Computed values

With r²SCAN+D3(BJ), we obtain for CdI2-type SiS₂ (+2.25% uniaxial strain along [11-20]) an average volume per atom of 18.3 Å³ per atom. Experimentally, unstrained SiS2 (I-42d) has a volume of 21.34 Å³/atom (diffraction).
With PET-OMat-S (machine-learned potential), we obtain for NbP₂ in C2/m (+3.6% uniaxial strain along [010]) an average volume per atom of 16.6 Å³ per atom.
With DFT (LDA), we obtain for Hg₂SeTe in Pmmn an average volume per atom of 24.5 Å³ per atom.
Calculations on ScO₂ in C2/m (-1.5% uniaxial strain along [100]) with DFT (r2SCAN) yield an average volume per atom of 10.5 Å³ per atom.